{"compound": "Pb2Sn2CGe3", "space_group": "R3m", "method": "DFT-r2SCAN", "computed electronic band gap [eV]": 0.00}
{"compound": "Sb2S3", "space_group": "R-3m", "system": "(0001) in-plane biaxial strain of +1%, no out-of-plane cell relaxation", "method": "PBE+D3(BJ)", "computed electronic band gap [eV]": 0.23, "measured": "unstrained Sb2S3 (orthorhombic, Pnma): band gap = 1.7 eV (300 K)"}
{"compound": "In2Ba3O6", "space_group": "I4/mmm", "method": "DFT-PBE", "computed electronic band gap [eV]": 1.04, "measured": "band gap = 2.8 eV (tetragonal, powder)"}
{"compound": "NaCsI2", "space_group": "P-3m1", "system": "cell parameters taken from CsInI2", "method": "HSE06@PBE", "computed electronic band gap [eV]": 4.26}